Within vdW-DF-cx, the $\mathrm{Cr_{Fe}}$ defect (next to 4 Al, 6 Fe and 4 Si) in Fe$_3$AlSi$_2$ in P4/mmm (1 in 12) is found to have an electronic DOS in a window of about ±0.4 eV centered on the Fermi energy of 0.562 states/eV per atom, a spin polarization near E$_F$ of -8.63 %, a total magnetization of the cell of 2.804 μB and a max. atomic spin moment m$_s$ of 1.764 μB.
A (11$\bar{2}$0) slab of ZnSnSbBi (about 9 Å thick (on the ordered crystal's own axes)) was studied in r2SCAN, where its electronic DOS in a window of about ±0.2 eV centered on the Fermi energy equals 0.096 states/eV per atom.
a (010)-oriented Y$_7$Pd$_2$S$_2$ surface in Imm2 (22.3 Å film) was studied in PET-OMat-S (machine-learned potential), where its surface energy equals 1.17 J/m^2.
KNa$_2$P in Pmmn was studied in r²SCAN+rVV10, where its electron effective mass equals 0.15 m0.
a (100)-oriented Cs$_2$HfCl$_4$Br$_2$ surface in C2/m (19.1 Å film) was studied in WC, where its calculated lowest direct bandgap equals 3.726 eV.
In experiments on BaSnO3 (Pm-3m), the volume is 13.87 Å³/atom (diffraction). Within r2SCAN, barium tin oxide (BaSnO$_3$) in C2/c is found to have a cell volume per atom of 16.7 Å^3/atom.
Within r²SCAN+D3(BJ)-ATM, Cd substituting for Zn in LiNbO3-type ZnGeO3 in R3c (1 in 8) is found to have a ΔE$_{sub}$ of 1.12 eV.
Within r2SCAN, Ag substituting for Pt (next to 12 Pt) in MoPt4 in I4/mmm (12.5% Ag) is found to have an electronic DOS in a window of about ±0.4 eV centered on the Fermi energy of 0.793 states/eV per atom.